Simulation summary

Task: estimate the optB88-vdW result for cubic Laves phase HoIr₂.
Answer: heat of formation -0.89 eV per atom

Experiment gives ZnCr2O4 (Fd-3m) a formation enthalpy of -1539 kJ/mol (third-law analysis of published high-temperature equilibria).
Q: What does BEEF-vdW, with its ensemble's spread give for zinc chromite in No. 227?
A: The heat of formation is -1.93 eV per atom.

Measurements on KNiF3 (Pm-3m) find a bulk modulus of 85 GPa (from the measured elastic constants of Rousseau et al. 1974).
Task: estimate the BEEF-vdW result for perovskite potassium trifluoronickelate.
Answer: incompressibility 68 GPa

Experimentally, NdGaO3 (Pnma) has a volume of 11.44 Å³/atom (diffraction).
Task: estimate the revPBE+D3 result for perovskite neodymium gallium oxide.
Answer: mean atomic volume 11.8 Å^3/atom

Task: estimate the B3LYP result for Ba4Ru3O10 in Cmce.
Answer: heat of formation -2.13 eV per atom

Measurements on Li2ZnSnSe4 (Pc) find a band gap of 1.87 eV (monoclinic).
Task: estimate the r2SCANh result for Li₂ZnSnSe₄ in No. 7 (r²SCAN-relaxed geometry).
Answer: calculated bandgap energy 2.62 eV

Experiment gives Ba0.6Sr0.4TiO3 (alloy, Pm-3m) a refractive index of 2.2 (film, at 790 nm).
Q: What does r2SCANh give for Ba₃Sr₂Ti₅O₁₅ in No. 12 (remark: of the electrons alone, at long wavelengths)?
A: The refractive index (RI) is 2.34 and the Δn is 0.00246.

Q: What does optB88-vdW give for indium orthovanadate-III?
A: The second-order elastic constant C33 is 140 GPa, the second-order elastic constant C44 is 44.1 GPa and the second-order elastic constant C66 is 33.7 GPa.

As measured, AgNbO3 (Pbcm) has a volume of 12.15 Å³/atom (292 K, diffraction).
Task: estimate the r2SCAN+D4 result for AgNbO3 in Pbcm.
Answer: mean atomic volume 12.1 Å^3/atom

Task: estimate the BEEF-vdW result for PbFeO(BO₃) in No. 62.
Answer: calculated E_g^dir 0.73 eV

In the lab, ReB2 (P63/mmc) shows a C33 of 1023 GPa (hexagonal ReB2 type, 295 K, resonant ultrasound spectroscopy), a C44 of 269 GPa (hexagonal ReB2 type, 295 K, resonant ultrasound spectroscopy) and a C66 of 241 GPa (hexagonal ReB2 type, 295 K, resonant ultrasound spectroscopy).
Task: estimate the r2SCAN+D3 result for hexagonal rhenium diboride in No. 194.
Answer: second-order elastic constant C33 1098 GPa, second-order elastic constant C44 285 GPa and second-order elastic constant C66 262 GPa

Task: estimate the r2SCAN+rVV10 result for lawsonite (CaAl₂Si₂O₇(OH)₂·H₂O) in No. 63.
Answer: cohesive energy 5.62 eV per atom